At the revPBE+D3(BJ) level, ZnSiN₂ (space group P3m1) shows a bulk modulus K of 179 GPa.

At the r2SCAN+D3(BJ) level, AlSb (space group Pa3̄) shows a bulk modulus K of 57 GPa. As measured, AlSb (sphalerite, F-43m) has a bulk modulus of 59.3 GPa (300 K, from elastic constants, ultrasonic wave propagation).

At the PET-OMat-S (machine-learned potential) level, HfVTiN₃ (space group P3̄m1) (P3̄m1-type order, 33% pairs of dissimilar atoms) shows a bulk modulus K of 247 GPa.

At the PET-OMat-S (machine-learned potential) level, cubic PbHfO₃ shows a bulk modulus K of 166 GPa. In the lab, PbHfO3 (orthorhombic perovskite, Pbam) shows a bulk modulus of 142 GPa.

According to MACE-MPA-0 (machine-learned potential), BGaAlP3 (space group Imm2) has a bulk modulus K of 87 GPa.

At the SevenNet-0 (machine-learned potential) level, Ti₅Pt₅Ge₃Si₂ (space group R3m) shows a bulk modulus K of 148 GPa.

According to SevenNet-0 (machine-learned potential), EuSrNF (space group R3m) has a bulk modulus K of 60 GPa.

According to PET-OMAD-S (machine-learned potential), ZrS₂ (space group P2₁/c) has a bulk modulus K of 60 GPa. In experiments on ZrS2 (P-3m1), the bulk modulus is 32.7 GPa (powder, synchrotron XRD without pressure medium).

According to PBEsol, tetragonal NaBH₄ (space group P4₂/nmc) has a bulk modulus K of 24 GPa. When NaBH4 (P42/nmc) is measured, the bulk modulus is 22.2 GPa (tetragonal).

At the PBE level, K2BrI (space group P4/mmm) shows a bulk modulus K of 14 GPa.

At the LDA level, Mg₃S₂Se (space group I4̄m2) shows a bulk modulus K of 55 GPa.

According to PET-OMAD-S (machine-learned potential), HfTi₂Mo₃N₆ (space group P3m1) has a bulk modulus K of 301 GPa.